First-principles data

SevenNet-l3i5 (machine-learned potential) gives ZrO2 in C2/m a volume per atom of 15 Å³ per atom. Experimentally, ZrO2 (P21/c) has a volume of 11.88 Å³/atom (diffraction).

GGA-PBEsol predicts that a sheet of VSn2S6 (remark: doubtful) has a work function of 5.9 eV.

LDA predicts that ScAl2B2N5 in R3m has a calculated bandgap of 2.3 eV.

HSE gives an atomically thin sheet of ordered Hg<sub>0.5</sub>Cd<sub>0.5</sub>Cl<sub>2</sub> a calculated bandgap of 4.1 eV.

HSE06+D3(BJ) predicts that ordered MgSe<sub>0.25</sub>Te<sub>0.75</sub> in P3m1, #156 has a calculated bandgap of 2.9 eV.

PET-OMat-S (machine-learned potential) predicts that MoFeGa<sub>2</sub>Ge<sub>2</sub> in P-4m2, #115 has a shear modulus (VRH average) of 36.00 GPa, a VRH-averaged elastic modulus E of 97.52 GPa, a C11 of 122.6 GPa, a C12 of 96.66 GPa, a C13 of 88.32 GPa and a C33 of 253.4 GPa.

rigid-ion Morse (force field) predicts that ordered Sr<sub>0.5</sub>Ca<sub>0.5</sub>TiO<sub>3</sub> in I-42m, #121 (+1.5% shear strain between [100] and [001]) has an energy difference ΔE with respect to the unstrained lattice of 0.903 meV atom⁻¹ and a shear stress τ of 1.763 GPa.

PBE+D3(BJ) predicts that PrBiTe<sub>2</sub>Cl<sub>2</sub> in P4mm, #99 has a volume per atom of 27 Å³ per atom.

PET-OMat-S (machine-learned potential) gives ZrTaNbN3 in Amm2 a min. optical phonon freq. at Γ (imag. as negative) of 128.1 cm^-1.

GGA-PBE gives ordered Hf<sub>0.4</sub>Ti<sub>0.6</sub>N in R-3m, #166 (+2% biaxial strain in the (0001) plane) a lattice strain perpendicular to the (0001) planes of -1.432 %.

PET-OMat-S+D3(BJ) (machine-learned potential) gives Mg<sub>2</sub>AsCl in R3m, #160 a heat of formation of -0.9 eV atom⁻¹.

GGA-PBEsol predicts that Ge5Si in P3m1 has a cell parameter a of 3.989 Å, a lattice parameter c of 9.770 Å, a theoretical density of 4.825 g/cm³ and an average nearest-neighbor distance ⟨d<sub>NN</sub>⟩ of 2.431 Å.

GGA-PBEsol predicts that Ru<sub>2</sub>HgSi in P4/mmm, #123 (-2.4% uniaxial strain along [110]) has a cell parameter a of 2.902 Å, a lattice parameter c of 6.850 Å, a theoretical density of 12.41 g/cm³, an average nearest-neighbor distance ⟨d<sub>NN</sub>⟩ of 2.550 Å, a shortest bond length from Si to its first coordination sphere of 2.439 Å and a longest Si–X distance (X = first-shell neighbor) of 2.495 Å.

GGA-PBEsol gives an atomically thin sheet of SnZnSSe a min. optical phonon freq. at Γ (imag. as negative) of 71.67 cm^-1.

SCAN predicts that AlRu in Pm-3m (on the lattice of AlNi) has a density of states within about 0.2 eV of the Fermi energy of 0.625 states/eV per atom and an avg. Fermi velocity v<sub>F</sub> of 6.811 10⁵ m/s.

SevenNet-0 (machine-learned potential) predicts that L11 CoPt (-4.5% uniaxial strain along [0001]) has an energy difference ΔE with respect to the unstrained lattice of 20.88 meV atom⁻¹ and a σ<sub>uniaxial</sub> (tensile > 0) of -10.37 GPa.